PW91 predicts that a neutral vacant O site in rhombohedral NiO (R-3m, no. 166) (simulation box of 28 atoms) has a computed largest energy gap near the Fermi level of 0.533 eV and a computed HOMO-LUMO energy gap ΔE_HL of 0.533 eV. Measurements on undoped NiO (R-3m) find a band gap of 4.0 eV (powder, O K-edge x-ray emission and absorption).
PBE+D3(BJ) predicts that a S dopant on a Te site (next to 2 Bi and 1 Sb) in triclinic BiSc2SbSe4Te2 (P1, no. 1) (substituted fraction x = 1/6) has a computed largest energy gap near the Fermi level of 0.516 eV and a computed HOMO-LUMO energy gap ΔE_HL of 0.516 eV.
HSE06@PBE gives tetragonal Zn4TeSe2S (P-42m, no. 111) a computed largest energy gap near the Fermi level of 2.018 eV and a computed HOMO-LUMO energy gap ΔE_HL of 2.018 eV.
RPBE predicts that a neutral vacant Al site in tetragonal Al2MgS2Se2 (I41md, no. 109) (simulation box of 28 atoms) has a computed largest energy gap near the Fermi level of 1.655 eV and a computed HOMO-LUMO energy gap ΔE_HL of 0.000 eV.